formula & space group & observed & functional & remark & result \\
\hline
penroseite (NiSe2) & - & formation enthalpy = -108.9 kJ/mol (298 K, quoted from Gmelin's Handbook of Inorganic Chemistry) & BEEF-vdW & - & formation energy -0.18 eV/atom \\
spinel Fe2GeO4 & - & optical gap = 2.3 eV (spinel, single crystal, approximate, optical absorption edge) & B3LYP & - & computed band gap 2.45 eV \\
kyawthuite (BiSbO4) & C2/c & highest zone-centre phonon = 783 cm⁻¹ (powder, Raman) & rVV10 & without LO-TO splitting & highest zone-center phonon frequency 689 cm-1 \\
m-GaTe & - & band gap = 1.66 eV (layered, 300 K) & HSEsol & - & computed band gap 1.68 eV \\
Be4B & P4/nmm & shear modulus = 135 GPa (ceramic, contains BeO and BeB2 impurities, some porosity), Poisson's ratio = 0.094 (ceramic, 1.5% voids) & revPBE+D3 & - & isotropic shear modulus 178 GPa; isotropic Young's modulus 386 GPa; isotropic Poisson's ratio 0.0842; elastic constant C11 435 GPa; elastic constant C12 -29.6 GPa; elastic constant C13 55.3 GPa \\
TiBr2 & P-3m1 & - & B3LYP & it relaxed far from the starting structure & volume 47.9 Å³/atom \\
brucite Mg(OH)2 & - & refractive index = 1.566 (brucite, single crystal, at 589 nm, mean of principal indices), size of the birefringence = 0.02 (brucite, at 589 nm, uniaxial positive) & RPBE & it relaxed far from the starting structure; of the electrons alone, at long wavelengths & refractive index 1.49; birefringence 0.0362 \\
GaF3 & R-3c & a = 5, c = 12.97 Å (VF3 type) & AM05 & - & lattice constant a 5.094 Å; lattice constant c 13.127 Å \\